rock-salt TaC by HSE06 → V/N 11.0 Å³/atom [expt.: volume = 11.04 Å³/atom (diffraction)]
Mg2YN (space group R-3m) by SCAN+rVV10 → E_form -0.43 eV per atom
KTlS (space group P3m1) by BEEF-vdW → V/N 34.7 Å³/atom
chalcopyrite CuAlTe2, -0.8% isotropic strain within the (001) plane by r2SCAN → strain energy 0.831 meV per atom, mean in-plane stress σ_∥ (positive = tensile) -0.606 GPa
MgP2 (space group Pna21) by MS-PBEl → V/N 23.5 Å³/atom
Ti3Fe2Zn (space group P4/mmm), at 2.5 gigapascals by r2SCAN → lowest zone-center optical phonon frequency (negative if imaginary) 106.0 1/cm
PdCuZnAl (space group P4mm) by PBEsol → directionally averaged resistivity–mean free path product 8.479 10⁻¹⁶ Ω m², resistivity–mean free path product in the basal plane 8.244 10⁻¹⁶ Ω m², (ρλ)_c 8.991 10⁻¹⁶ Ω m², VRH Poisson's ratio 0.362
MgZn3Se3Te (space group P3m1) by DD-RSH-CAM → computed minimum direct band gap 2.065 eV
Au2GeSSe2 (space group Imm2) by PET-MAD-S 1.6 (machine-learned potential) → bulk modulus K 47 GPa
Li2HgSnSeTe3 (space group Cm), [010] axis strained uniaxially by +1.6% by HSE06 → distance from selenium to the furthest atom in its first coordination sphere 2.762 angstrom, average transverse strain -0.508 %
AlB2N3 (space group Cm) by RS-DDH → computed energy gap 4.40 eV
Ca2ZnCd3Ga2Al2 (space group C2) by HSE06 → V/N 21.9 Å³/atom
MoCo2B2 (space group I4/mmm) by PET-OMat-S (machine-learned potential) → bulk modulus K 280 GPa
RbLiHgF6 (space group P312) by PET-MAD-S 1.6 (machine-learned potential) → arithmetic mean of the Voigt and Reuss shear moduli 9.63 GPa, Young's modulus (Voigt–Reuss–Hill average) 25.82 GPa, C11 40.99 GPa, C12 22.98 GPa, C13 18.47 GPa, C33 41.43 GPa
Mo4W3Al (space group Pmmm) by PBEsol → V/N 15.4 Å³/atom
Pt2Cu (space group P63/mmc) by LDA+SOC → density of states N(E) averaged over approximately E_F ± 0.2 eV 0.903 states/eV per atom
AgGa7 (space group Fm-3m) by HSE06 → lowest zone-center optical phonon frequency (negative if imaginary) 25.16 1/cm
rutile-type RuO2 by r2SCAN → direction-averaged ω_p 3.459 eV, Drude ħω_p (ab-plane component) 3.518 eV, unscreened plasma frequency along c 3.337 eV, directionally averaged resistivity–mean free path product 13.80 10⁻¹⁶ Ω m², resistivity–mean free path product in the basal plane 13.46 10⁻¹⁶ Ω m², (ρλ)_c 14.53 10⁻¹⁶ Ω m² [expt.: plasma energy = 5.22 eV (Drude term of Drude-Lorentz fit, bulk), plasma energy = 3.16 eV (in the basal plane, for light polarised along a, at 10 K and at room temperature, from optical reflectivity, on a single crystal)]
Hf2VPt (space group P4/mmm) by r2SCAN → room-temperature resistivity 34.5 μΩ-cm
MgSn4Se5 (space group C2/m) by PBEsol (remark: without LO-TO splitting) → highest optical phonon frequency at Γ 200 1/cm
Cs4TeSeS4 (space group Cm) by r2SCAN+D3(BJ) (remark: doubtful: it includes the strain energy of another functional's geometry) → E_form -1.07 eV per atom
Ba4SbTe2Cl (space group I4/mmm) by MS1 → V/N 43.1 Å³/atom
Sc2Ru3Al (space group Cmmm) by PET-MAD-S 1.6 (machine-learned potential) → bulk modulus K 153 GPa
VS2 (space group P42/mnm) by r2SCAN+D3(BJ) → density of states N(E) averaged over approximately E_F ± 0.4 eV 0.772 states/eV per atom
La2Co4Sb3As (space group Amm2) by PBEsol → bulk modulus K 111 GPa
ZrV3C4 (space group Pmmm) by PET-OMat-S (machine-learned potential) (remark: without LO-TO splitting) → highest optical phonon frequency at Γ 741 1/cm
GaAlSeS (space group P3m1) by PBEsol+D3(BJ) → V/N 21.9 Å³/atom
MgRh5 (space group P-62m), -1% isotropic strain within the (0001) plane by r2SCAN → density of states N(E) averaged over approximately E_F ± 0.2 eV 1.147 states/eV per atom, strain energy 3.744 meV per atom, mean in-plane stress σ_∥ (positive = tensile) -4.216 GPa
ScAlRu2 (space group Fm-3m) by PET-OMAD-S (machine-learned potential) → E_form -0.54 eV per atom
BaSrMgMoO6 (space group F-43m) by r2SCAN+D3(BJ) (remark: without LO-TO splitting) → highest optical phonon frequency at Γ 817 1/cm
InGa2As3 (space group Imm2) by PBEsol → lowest zone-center optical phonon frequency (negative if imaginary) 57.75 1/cm, average κ_L at 300 K 17.66 W m-1 K-1, isotropic average of the lattice thermal conductivity tensor at 300 K in the absence of isotopic disorder 17.77 W m-1 K-1
WC-type RuB, -2% isotropic strain within the (10-10) plane by PBEsol+DMFT → highest long-lived on-site d-electron moment in the paramagnetic (PM) phase 0.072 Bohr magnetons, max. instantaneous d moment 1.503 Bohr magnetons, effective mass enhancement 1.122